{"compound": "RaBa2FeO5", "space_group": "I4/mcm", "method": "r²SCAN", "magnetization M [μ_B/atom]": 0.00}
{"compound": "Rb2NaYF6", "space_group": "Fm-3m", "method": "GGA-PBE", "magnetization M [μ_B/atom]": 0.00}
{"compound": "α-Zr", "space_group": "P63/mmc", "experiment": "shear modulus 34.1 GPa (hcp), Young's modulus 99.284 GPa", "method": "GGA-PBE", "shear elastic modulus [GPa]": 35, "Young's modulus E [GPa]": 93}
{"compound": "calcite-type VBO3", "method": "r2SCAN+rVV10", "ρ [g/cm^3]": 4.11, "energy of cohesion [eV atom⁻¹]": 6.64}
{"compound": "Sr2Fe3O4Cl2", "space_group": "I4/mmm", "method": "r2SCAN+U", "ρ [g/cm^3]": 3.89, "formation energy with respect to competing phases [meV atom⁻¹]": 84}
{"compound": "PbSnBr4", "space_group": "Pmc2_1", "method": "r2SCAN+rVV10", "ρ [g/cm^3]": 5.88, "formation energy with respect to competing phases [meV atom⁻¹]": 7, "energy of cohesion [eV atom⁻¹]": 3.02}
{"compound": "HgWO4", "space_group": "P-421m", "method": "r2SCANh", "calculated electronic band gap [eV]": 2.42}
{"compound": "Tl2HgI4", "space_group": "Pbam", "method": "r2SCAN+rVV10", "E_f [eV atom⁻¹]": -0.53}
{"compound": "NaMn2F6", "space_group": "P-1", "method": "GGA-PBE", "magnetization M [μ_B/atom]": 0.00}
{"compound": "ScAl4CON3", "space_group": "R3m", "method": "r²SCAN", "ρ [g/cm^3]": 3.41, "formation energy with respect to competing phases [meV atom⁻¹]": 8, "energy of cohesion [eV atom⁻¹]": 6.06}
{"compound": "ZnGaAsTe", "space_group": "R3m", "method": "HSE06 with spin-orbit coupling", "Eg,dir − Eg (HSE06+SOC) [eV]": 0.00, "spin–orbit lowering of the HSE06 gap Eg [eV]": 0.26}
{"compound": "SrMn2O4", "space_group": "I4_1/a", "method": "r2SCAN+U+rVV10", "highest magnetic moment on any atom [μB]": 3.21, "saturation magnetization [T]": 0.00, "energy change from FM to the most stable non-FM ordering [meV per magnetic atom]": -37.3}
{"compound": "LiBe2FeO4", "space_group": "R-3m", "method": "r2SCAN+U", "bulk elastic modulus [GPa]": 163}
{"compound": "Y6NiCd2", "space_group": "Immm", "method": "r²SCAN", "calculated electronic band gap [eV]": 0.00}
{"compound": "MnPdGe", "space_group": "P4/nmm", "method": "r²SCAN", "ρ [g/cm^3]": 8.25, "formation energy with respect to competing phases [meV atom⁻¹]": 86, "energy of cohesion [eV atom⁻¹]": 4.05, "density of states at the Fermi level [per eV per atom]": 0.62}
{"compound": "CePt3Cr4O12", "space_group": "Im-3", "method": "r2SCAN+U", "highest magnetic moment on any atom [μB]": 2.38, "saturation magnetization [T]": 0.56, "magnitude of the spin polarisation of the Fermi-level density of states [%]": 92, "energy change from FM to the most stable non-FM ordering [meV per magnetic atom]": 15}
{"compound": "BaSbN", "space_group": "Pnma", "method": "r2SCAN+rVV10", "E_f [eV atom⁻¹]": -0.59}
{"compound": "PrGa2", "space_group": "P6/mmm", "experiment": "formation enthalpy -207.9 kJ/mol (high-temperature direct synthesis calorimetry)", "method": "r²SCAN", "E_f [eV atom⁻¹]": -0.81}
{"compound": "RbAg3Se2", "space_group": "C2/m", "method": "GGA-PBE", "ρ [g/cm^3]": 6.06, "formation energy with respect to competing phases [meV atom⁻¹]": 26, "energy of cohesion [eV atom⁻¹]": 2.69, "density of states at the Fermi level [per eV per atom]": 0.01}
{"compound": "Hf2Sn3Ta2O12", "space_group": "R3m", "method": "HSE06", "calculated minimum vertical gap between the valence and conduction bands [eV]": 3.33}
{"compound": "BaBiO3", "space_group": "Pm-3m", "method": "r²SCAN", "E_f [eV atom⁻¹]": -1.97}
{"compound": "CeGdAs", "space_group": "I4/mmm", "method": "r²SCAN", "highest magnetic moment on any atom [μB]": 7.26, "saturation magnetization [T]": 1.08, "magnitude of the spin polarisation of the Fermi-level density of states [%]": 46}
{"compound": "W4MnB5", "space_group": "Cmcm", "method": "r²SCAN", "E_f [eV atom⁻¹]": -0.38}
{"compound": "AlBF6", "space_group": "Fm-3m", "method": "GGA-PBE", "ρ [g/cm^3]": 3.09, "formation energy with respect to competing phases [meV atom⁻¹]": 459, "energy of cohesion [eV atom⁻¹]": 4.79}
{"compound": "NiCo2O3", "space_group": "P-3m1", "method": "r2SCAN+rVV10", "magnetization M [μ_B/atom]": 0.00}
{"compound": "beta-ZrSi", "space_group": "Cmcm", "method": "GGA-PBE", "magnetization M [μ_B/atom]": 0.00}
{"compound": "Ac5SbSe4", "space_group": "C2/m", "method": "r2SCAN+rVV10", "average binding energy of interstitial F [eV atom⁻¹]": 5.50, "volumetric strain ΔV/V0 due to filling with F [%]": 4.0, "energy above the convex hull of competing phases when fully loaded with fluorine [meV atom⁻¹]": 93, "average binding energy of inserted F [eV]": 5.50, "magnitude of the volume change per added F atom [Å3]": 6.6, "incorporated F content x (atoms/f.u.)": 2}
{"compound": "PtTiF6", "space_group": "R-3", "method": "r²SCAN", "highest magnetic moment on any atom [μB]": 1.33, "saturation magnetization [T]": 0.00, "energy change from FM to the most stable non-FM ordering [meV per magnetic atom]": -13}
{"compound": "Ce3PbP", "space_group": "Pm-3m", "method": "GGA-PBE", "highest magnetic moment on any atom [μB]": 0.70, "saturation magnetization [T]": 0.19, "magnitude of the spin polarisation of the Fermi-level density of states [%]": 52, "energy change from FM to the most stable non-FM ordering [meV per magnetic atom]": 10}
{"compound": "LiTe", "space_group": "P4_2/mnm", "system": "treated as non-magnetic", "method": "r2SCAN+rVV10", "E_f [eV atom⁻¹]": -0.80}
{"compound": "AcSiO2N", "space_group": "P2_1", "method": "r²SCAN", "ρ [g/cm^3]": 6.65, "formation energy with respect to competing phases [meV atom⁻¹]": 46, "energy of cohesion [eV atom⁻¹]": 6.50}
{"compound": "VP2O7", "space_group": "P2_1", "method": "r2SCAN+rVV10", "E_f [eV atom⁻¹]": -2.46}